Computed values

At the HSE06 level, Bi<sub>2</sub>Ba<sub>2</sub>O<sub>5</sub> (space group P2<sub>1</sub>/m) shows a calculated least direct gap of 3.31 eV, a calculated band gap with spin-orbit coupling of 3.25 eV, a density of 6.54 g/cm³ and an energy above competing phases of -29 meV/atom.

At the HSE06 level, Al<sub>2</sub>SeO<sub>6</sub> (space group Pnnm) shows a calculated least direct gap of 5.08 eV, a calculated band gap with spin-orbit coupling of 5.09 eV, a density of 4.51 g/cm³ and an energy above competing phases of 53 meV/atom.

At the HSE06 level, SnB2O3F2 (space group P31m) shows a calculated least direct gap of 5.95 eV and a calculated band gap with spin-orbit coupling of 5.71 eV. In experiments on it, the band gap is 5.1 eV (powder, UV-vis reflectance).

According to HSE06, GaMg<sub>2</sub>AgS<sub>4</sub> (space group Pmn2<sub>1</sub>) has a calculated least direct gap of 3.43 eV.

At the HSE06 level, Na2O2 (space group P-62m) shows a calculated least direct gap of 4.44 eV, a density of 2.63 g/cm³ and an energy above competing phases of -74 meV/atom. Experiment gives it a density of 2.61 g/cm³.

According to HSE06, Cu<sub>2</sub>SiS<sub>3</sub> (space group Cmc2<sub>1</sub>) has a calculated least direct gap of 2.63 eV. When Cu2SiS3 (Cc) is measured, the band gap is 2.56 eV (powder).

At the HSE06 level, CaGe<sub>4</sub>O<sub>9</sub> (space group P321) shows a calculated least direct gap of 5.19 eV.

At the HSE06 level, CNGS (CNGS) shows a calculated least direct gap of 5.41 eV.

According to HSE06+D3, Er2SnI2 (space group R-3m) (remark: 4f levels left out) has a calculated least direct gap of 0.84 eV and a calculated band gap with spin-orbit coupling of 0.07 eV.

At the HSE06 level, InSb<sub>2</sub>S<sub>4</sub>I (space group C2/m) shows a calculated least direct gap of 1.46 eV and a calculated band gap with spin-orbit coupling of 1.27 eV.

At the HSE06 level, ScLaNaSbO<sub>6</sub> (space group Pc) shows a calculated least direct gap of 5.79 eV, a density of 5.62 g/cm³ and an energy above competing phases of 10 meV/atom.

According to HSE06, Mg<sub>2</sub>Ge<sub>3</sub>O<sub>8</sub> (space group C2/m) has a calculated least direct gap of 5.60 eV.

According to HSE06, ordered BiTe<sub>0.5</sub>S<sub>2.5</sub> (space group Pbam) has a calculated least direct gap of 0.81 eV.

According to HSE06, CaZnOS (space group P63mc) has a calculated least direct gap of 4.11 eV. Experimentally, CaZnOS (P63mc) has a band gap of 3.7 eV (hexagonal).

At the HSE06 level, CdCu<sub>2</sub>SiTeS<sub>3</sub> (space group Cm) shows a calculated least direct gap of 1.84 eV, a calculated band gap with spin-orbit coupling of 1.72 eV, a density of 4.76 g/cm³ and an energy above competing phases of 47 meV/atom.

According to HSE06, ScAlB<sub>2</sub>O<sub>6</sub> (space group R-3) has a calculated least direct gap of 6.76 eV, a density of 3.53 g/cm³ and an energy above competing phases of 14 meV/atom.

At the r2SCANh level, chalcopyrite CuGaTe2 (space group I-42d) shows a calculated least direct gap of 1.34 eV, a calculated band gap with spin-orbit coupling of 1.13 eV, a density of 5.92 g/cm³ and an energy above competing phases of -60 meV/atom. In the lab, CuGaTe2 (I-42d) shows a band gap of 1.23 eV (chalcopyrite), a band gap of 1.24 eV (chalcopyrite, direct) and a density of 5.99 g/cm³ (chalcopyrite).

According to HSE06, ordered Ba<sub>0.5</sub>Ca<sub>0.5</sub>O (space group Pnma) has a calculated least direct gap of 4.27 eV.

According to HSE06, olivine-type magnesium thioaluminate has a calculated least direct gap of 4.07 eV. When it is measured, the band gap is 4.14 eV (single crystal, 300 K, optical energy gap).

According to r2SCAN+U, VO2(M1) (space group P21/c) has a calculated least direct gap of 0.73 eV.

At the HSE06 level, BaTa<sub>2</sub>O<sub>6</sub> (barium metatantalate) (space group P-31m) shows a calculated least direct gap of 6.12 eV, a calculated band gap with spin-orbit coupling of 5.94 eV, a density of 7.01 g/cm³ and an energy above competing phases of -54 meV/atom. As measured, BaTa2O6 (hexagonal, P6/mmm) has a density of 7.65 g/cm³ (experimental density). As measured, BaTa2O6 (orthorhombic) has a band gap of 4.1 eV. As measured, BaTa2O6 (tetragonal, P4/mbm) has a band gap of 3.8 eV.

According to HSE06, HgAg<sub>2</sub>GeTeS<sub>3</sub> (space group Cm) has a calculated least direct gap of 0.88 eV.

At the HSE06 level, ZnInAsSe (space group R3m) shows a calculated least direct gap of 0.95 eV, a calculated band gap with spin-orbit coupling of 0.82 eV, a density of 5.32 g/cm³ and an energy above competing phases of 46 meV/atom.

According to r2SCANh, ZnY<sub>2</sub>S<sub>4</sub> (space group Fd-3m) has a calculated least direct gap of 1.69 eV, a density of 3.74 g/cm³ and an energy above competing phases of 58 meV/atom.

According to HSE06, TaAlO<sub>3</sub> (space group C2/m) has a calculated least direct gap of 1.46 eV, a calculated band gap with spin-orbit coupling of 1.01 eV, a density of 4.88 g/cm³ and an energy above competing phases of 615 meV/atom.

At the HSE06 level, Al<sub>5</sub>As<sub>3</sub>Se<sub>3</sub> (space group Pmm2) shows a calculated least direct gap of 2.07 eV and a calculated band gap with spin-orbit coupling of 2.06 eV.

According to HSE06, Cs(NO3)2 (space group C2/c) has a calculated least direct gap of 0.24 eV.

At the HSE06 level, PdBaF<sub>4</sub> (space group I4/mcm) shows a calculated least direct gap of 3.79 eV.

According to HSE06, AgRhS2 (space group R3m) has a calculated least direct gap of 1.84 eV.

At the r2SCANh level, Mn<sub>3</sub>Li<sub>2</sub>Si<sub>3</sub>O<sub>10</sub> (space group C2/c) shows a calculated least direct gap of 3.90 eV, a density of 3.52 g/cm³ and an energy above competing phases of 20 meV/atom.

At the HSE06 level, CdBeGe<sub>2</sub>As<sub>4</sub> (space group I-42m) shows a calculated least direct gap of 0.31 eV, a calculated band gap with spin-orbit coupling of 0.10 eV, a density of 5.27 g/cm³ and an energy above competing phases of 52 meV/atom.

According to HSE06, SnZr<sub>3</sub>O<sub>8</sub> (space group Cmmm) has a calculated least direct gap of 4.38 eV and a calculated band gap with spin-orbit coupling of 4.38 eV.